Crystal & Space group & Functional & Mean atomic volume [Å³/atom] & measured \\
\hline
A15 Nb3Si & Pm-3n & DFT-PBEsol & 16.2 & Nb3Si (Pm-3m): volume 18.79 Å³/atom (diffraction) \\